Benchmark for Ga(NO2)(NO3)4 (C2)

Volume. Experiment gives 12.78 Å³/atom (173 K, diffraction) and 12.78 Å³/atom (173 K, diffraction). Calculations give 12.13 Å³/atom with r2SCAN+rVV10 and 12.42 Å³/atom with r2SCAN+D4.